| crystal | space group | case | functional | remark | result | experimental value |
|---|---|---|---|---|---|---|
| GeO2 | P6422 | on the lattice of TiO2 | PBE | - | computed band gap 1.20 eV | unstrained GeO2 (rutile, P42/mnm): band gap 4.6 eV (single crystal, spectroscopic ellipsometry) |
| LiBiO2 | I41/amd | - | PBEsol | - | density 7.758 g/cm³; mean distance to the nearest neighbour 2.350 Å; lattice constant a 4.701 Å; lattice constant c 9.605 Å; mean distance from the Bi site to its 6 nearest neighbours 2.372 Å | - |
| mercury zinc telluride (HgZnTe2) | P3m1 | - | PBEsol | - | volume 31.2 Å³ per atom | - |
| AlB3N4 | P-6m2 | at 6 GPa | LDA | - | hole mass (harmonic mean over directions) 1.237 m_e | - |
| niobium zirconium oxide (Nb3ZrO8) | I-42m | - | MACE-MPA-0 (machine-learned potential) | without LO-TO splitting | highest zone-center phonon frequency 583 cm⁻¹ | - |
| lanthanum bismuth scandium oxide (LaBiSc2O6) | P3m1 | - | SevenNet-l3i5 (machine-learned potential) | - | volume 14.0 Å³ per atom | - |
| FePtPdNi | R3m | - | vdW-DF-cx | - | density of states within about 0.2 eV of the Fermi level 0.986 states/eV per atom; mean Fermi velocity 3.470 10⁵ m/s; spin polarisation near the Fermi level -47.18 %; largest spin moment on one atom 2.807 μB | - |
| hafnium titanium molybdenum nitride (HfTi2MoN4) | P3m1 | at 4.5 GPa | MACE-MPA-0 (machine-learned potential) | - | volume 10.1 Å³ per atom | - |
| SnPtTe4 | P2/m | -1% biaxial strain in the (010) plane | rev-vdW-DF2 | - | longest distance from Sn to its first shell of neighbours 3.010 Å; strain normal to the (010) plane 0.656 % | - |
| strontium tin oxide (SrSnO3) | P4/mbm | - | PBE | - | volume 13.7 Å³ per atom | SrSnO3 (Pnma): volume 13.07 Å³/atom (diffraction) |
| InAlPAs | Pmm2 | at 1.5 GPa | PBE | - | computed smallest direct gap 1.021 eV | - |
| cadmium tin oxide (CdSnO3) | C2/m | - | HSE06@PBE | - | computed smallest direct gap 2.111 eV | CdSnO3 (Pnma): optical gap 3.0 eV (at an unstated temperature) |